First-principles data

## MnFeIr2O6 (C2/m, #12)
PBE+U results
largest spin moment on one atom: 4.580 μB

## Ca3MgCrO6 (C2/c, #15)
PBE+U results
largest spin moment on one atom: 2.030 μB

## NiAs2O6 (P-31m, #162)
r2SCAN+rVV10 results
largest spin moment on one atom: 1.728 μB
observed: ordered moment = 2.11 μB (for Ni, neutron powder diffraction)

## GdAg2Si2 (I4/mmm)
PBEsol results
largest spin moment on one atom: 6.776 μB

## MnPbBi (Fddd)
PBE results
largest spin moment on one atom: 3.430 μB

## Hf2ZrMoO8 (P2, #3)
r²SCAN results
largest spin moment on one atom: 1.704 μB

## rhombohedral NdOF
LDA results
largest spin moment on one atom: 2.983 μB

## CrVO4-type FeVO4, under +2.25% shear between [001] and [010]
RPBE results
remark: not the ground state
largest spin moment on one atom: 3.985 μB
observed: unstrained FeVO4 (P-1): ordered moment = 4.51 μB (for Fe, the largest of three sites, along the ellipse's major axis, at 2 K, by neutron diffraction)

## Sr2LaRuO6 (R-3, #148), (11-20)-plane biaxial strain: +3%
LDA (VWN) results
largest spin moment on one atom: 1.758 μB

## Li2Mn2PAs (P4mm)
PBE results
largest spin moment on one atom: 3.037 μB

## Eu2Fe12As4P3 (P-6)
PBE+U results
largest spin moment on one atom: 6.700 μB

## TiV4Zn3 (Ibam, #72)
PBE results
largest spin moment on one atom: 0.410 μB

## ilmenite TiFeO3, uniaxially strained by +2% along [0001]
PBE+U results
largest spin moment on one atom: 3.589 μB
observed: unstrained TiFeO3 (ilmenite, R-3): ordered moment = 4 μB (for Fe)

## CrAl3O6 (R3), at 6 GPa
HSE06 results
largest spin moment on one atom: 2.863 μB

## K3Mn2Cl7 (I4/mmm)
HSE06 results
largest spin moment on one atom: 4.576 μB

## PrHg2 (P6/mmm, #191)
LDA results
remark: not the ground state
largest spin moment on one atom: 2.290 μB